[AM05] TaMo2AlB8 (space group P6/mmm): volume per atom = 8.7 Å3/atom
[DFT (LDA)] D022 VAl3, biaxial ε∥ = -0.5%, (110) plane (remark: without LO-TO splitting): highest Γ-point phonon frequency = 406 cm⁻¹
[HISS] SrCaBi4O8 (space group Cm), biaxial ε∥ = +2.4%, (100) plane: computed smallest direct gap = 4.320 eV
[DFT-HSE06] La5YSc2O12 (space group P1): computed energy band gap = 5.67 eV
[rev-vdW-DF2] Mo3TiC2Ge2 (space group P3m1) (remark: doubtful): density of electronic states g(E) within roughly 0.2 eV on either side of the Fermi level = 0.443 states/eV per atom
[DFT-PBEsol] RbKNa2Se2 (space group P4mm): bulk modulus B = 21 GPa
[DFT-HSE06] Y4CuZn (space group P4/mmm), fixed Y4AgZn cell: computed energy band gap = 0.00 eV
[HSEsol] CsKPdH2 (space group R3m): computed energy band gap = 2.58 eV
[PET-OMat-S (machine-learned potential)] Ti6AgGa (space group P-6m2): volume per atom = 16.8 Å3/atom
[DFT-HSE06] HfNiPtPd (space group Pmmm): density of electronic states g(E) within roughly 0.2 eV on either side of the Fermi level = 0.111 states/eV per atom
[PET-OMat-S (machine-learned potential)] zinc-blende BeS (space group F-43m): formation enthalpy = -1.08 eV per atom [experiment: formation enthalpy = -234 kJ/mol (298 K)]
[SOGGA] KNaYScS4 (space group P2/m) (remark: doubtful): me* = 0.67 m_e
[DFT-r2SCAN] CaSn2Te3 (space group Immm) (remark: doubtful): me* = 0.13 m_e
[rVV10] AsSb3STe5 (space group R3m): formation enthalpy = -0.11 eV per atom
[DFT-PBEsol] NiAs-type NbS (space group P63/mmc), biaxial ε∥ = -3%, (10-10) plane: volume per atom = 14.7 Å3/atom [experiment: unstrained NbS (P63/mmc): volume = 15.42 Å³/atom (diffraction)]
[r2SCAN+D4] Mg2Zn3S4Se (space group I-4m2): me* = 0.22 m_e